Computed values

1. Cs2ScBr5 (space group P4/mmm): DFT (PBEsol) static dielectric constant 8.0
2. FeCo2Pt3 (space group Cm): HSE06 hybrid DFT calculated band gap 0.00 eV
3. cubic Pt₇Ni (space group Fm-3m): MACE-MPA-0 (machine-learned potential) formation energy -0.03 eV per atom
4. PdNi2Cd (space group P4/mmm): DFT (PBEsol) density of states within about 0.2 eV of the Fermi level 1.062 states/eV per atom, mean Fermi velocity 2.898 10⁵ m/s, spin polarisation near the Fermi level -48.32 %, shear modulus (Hill average) 56.75 GPa, Young's modulus (Hill average) 153.1 GPa, elastic constant C11 218.2 GPa
5. Nb2Cu (space group I4/mcm): DFT (PBEsol) reflectance at 589 nm 61.34 %, refractive index at 589 nm 2.929, extinction coefficient at 589 nm 3.856, refractive index at 193 nm 1.104, extinction coefficient at 193 nm 2.091
6. orthorhombic LiFeN (space group Pmn2₁): DFT (PBEsol) calculated band gap 0.00 eV
7. trigonal IrSeF (space group P3m1), on the lattice of IrSF: DFT-LDA (remark: doubtful: it relaxed to a cell whose proportions differ from the given one's by over 8%) bulk modulus 146 GPa
8. cubic Ni₂SiO₄ (space group Fd-3m), +2% biaxial strain in the (001) plane: r2SCAN meta-GGA hole mass (harmonic mean over directions) 1.335 m_e, largest spin moment on one atom 1.668 μB, energy relative to the unstrained cell 8.543 meV/atom, mean in-plane stress, positive in tension 7.356 GPa; vs experiment: Ni2SiO4 (Pnma): ordered moment = 2.08 μB (for Ni, the larger of two sites' moments, at 2 K, by neutron diffraction, on a powder)
9. 27H-SiC, +1% biaxial strain in the (0001) plane: HSE06 hybrid DFT calculated smallest direct gap 4.059 eV, energy relative to the unstrained cell 3.964 meV/atom, mean in-plane stress, positive in tension 6.056 GPa; vs experiment: unstrained SiC (cubic, F-43m): smallest direct gap = 6.0 eV (300 K)
10. hexagonal Nb₄InGaC₂ (space group P-6m2): v2-sregTM reflectance at 589 nm 48.67 %, refractive index at 589 nm 3.922, extinction coefficient at 589 nm 2.517, refractive index at 193 nm 2.106, extinction coefficient at 193 nm 2.672
11. monoclinic Pb₂NiWO₆ (space group C2/m): DFT (PBEsol) volume 12.3 Å³ per atom
12. Ga3Se2S (space group P3m1), at 8 GPa: HSE06+D3 change in volume -15.99 %